DFT results

C$_2$SiSn (space group P$\bar{4}$m2), ε$_{biax}$ = +1.6% in the (001) plane | DFT (PBE) | lattice constant a 3.380 Å | lattice constant c 4.700 Å | density 5.282 g/cm³ | mean distance to the nearest neighbour 2.010 Å | shortest distance from Si to its first shell of neighbours 1.956 Å | longest distance from Si to its first shell of neighbours 1.956 Å
AlTh (space group Cmcm), uniaxially strained by +3.6% along [100], zero transverse strain | DFT (PBEsol) | lowest optical phonon at the zone centre (negative if imaginary) 75.11 cm⁻¹
GaAlN2O8 (space group C2) | DFT (PBE) (remark: without LO-TO splitting) | highest zone-center phonon 976 cm-1
CoIrPtRuSi$_8$ (space group Pmm2) | DFT (r2SCAN) (remark: doubtful: it includes the strain energy of another functional's geometry) | formation energy -0.4 eV/atom
HfSi (space group Cmcm) | DFT (PBE) | density 9.678 g/cm³ | mean distance to the nearest neighbour 2.718 Å | lattice constant a 3.893 Å | lattice constant b 4.813 Å | lattice constant c 7.567 Å | shortest distance from Hf to another atom 2.718 Å [measured: HfSi (FeB type, Pnma): density = 10.27 g/cm³]
Pb$_2$SSe$_2$Sn$_2$Te (space group P4/mmm) | PET-OMat-S (machine-learned potential) | volume 30 Å³/atom
3C-SiC (space group F-43m), -2.4% uniaxial strain along [001] | RPBE | energy relative to the unstrained cell 6.022 meV/atom | uniaxial stress, positive in tension -7.300 GPa
O$_6$SnSr$_2$Ti (space group Fm$\bar{3}$m) | DFT (PBE) (remark: doubtful) | electron effective mass 2.98 m_e
dhcp Al (space group P63/mmc), +2% biaxial strain in the (0001) plane | MEAM (force field) | volume 17 Å³/atom [measured: unstrained Al (Fm-3m): volume = 16.60 Å³/atom (diffraction)]
NbFeSb (space group F-43m), +3% uniaxial strain along [001] | PET-OMat-S (machine-learned potential) | energy relative to the unstrained cell 12.74 meV/atom | uniaxial stress, positive in tension 7.670 GPa
InNb$_2$O$_8$Sc (space group P2), applied [001]–[010] shear of +4.5% | DFT (PBE) (remark: doubtful) | hole mass (harmonic mean over directions) 2.529 m_e
Cu2HfVO4 (space group P4/mmm) | DFT-LDA | density of states within about 0.2 eV of the Fermi level 0.363 states/eV per atom | spin polarisation near the Fermi level 45.22 % | largest spin moment on one atom 2.011 μB
Ag$_2$BaMgO$_8$P$_2$ (space group P$\bar{3}$m1) | DFT (PBEsol) (remark: without LO-TO splitting) | highest zone-center phonon 1062 cm-1
Ga$_4$SSe$_3$ (space group P3m1) | PBEsol+D3(BJ) (remark: without LO-TO splitting) | highest zone-center phonon 342 cm-1 [measured: Ga4SSe3 (alloy, P-6m2): highest zone-centre phonon = 324.9 cm⁻¹ (300 K, Raman scattering)]
zinc-blende AlP | PBE+D3 | formation energy -0.6 eV/atom [measured: formation enthalpy = -166.5 kJ/mol (single crystal, 298 K)]
PbS$_3$Sn (space group R3m) | rev-vdW-DF2 | lattice constant a 3.828 Å | lattice constant c 28.98 Å | density 5.719 g/cm³ | mean distance to the nearest neighbour 2.656 Å | shortest distance from Sn to its first shell of neighbours 2.622 Å | longest distance from Sn to its first shell of neighbours 2.671 Å [measured: PbS3Sn (orthorhombic, Pnma): density = 5.96 g/cm³]
As$_6$In$_7$P (space group R3) | PET-OMat-S (machine-learned potential) | lowest optical phonon at the zone centre (negative if imaginary) 56.46 cm⁻¹
AlBNSb (space group Pmm2) | DFT (PBEsol) | volume 14 Å³/atom
PbTiO2S (space group P4mm), at 10 GPa | GW (G0W0@PBE) | calculated band gap 1.7 eV
beta-BMn, pressurized to 4.5 GPa | DFT (PBEsol) | lattice constant a 5.332 Å | lattice constant b 2.949 Å | lattice constant c 4.052 Å | density 6.855 g/cm³ | mean distance to the nearest neighbour 1.961 Å | shortest distance from B to its first shell of neighbours 1.792 Å [measured: BMn (Pnma): a = 5.56, b = 2.977, c = 4.145 Å (diffraction, on the paper's own axes); BMn (orthorhombic, Pnma) at ambient pressure: density = 6.45 g/cm³ (298 K)]
bcc Li, b.c.c. input cell | DFT (PBEsol) | Poisson's ratio (Hill average) 0.360 [measured: Poisson's ratio = 0.36 (bcc)]
Ba$_2$O$_6$TiZr (space group P4/mmm), under uniaxial strain of -2% in the [110] direction | rigid-ion Morse (force field) | volume 14 Å³/atom
BiLi$_2$PbSb (space group P4mm) | DFT (PBEsol) | volume 28 Å³/atom
AlN | DFT (PBE) | hole mass (harmonic mean over directions) 0.653 m_e | shear modulus (Hill average) 119.0 GPa | Young's modulus (Hill average) 296.6 GPa | elastic constant C11 371.9 GPa | elastic constant C12 129.7 GPa [measured: shear modulus = 137 GPa (ceramic, 298 K, hot-pressed), Young's modulus = 345 GPa (hexagonal), C11 = 390 GPa (hexagonal, single crystal, extracted by fitting measured SAW data, surface acoustic wave velocities), C12 = 140 GPa (wurtzite, 300 K)]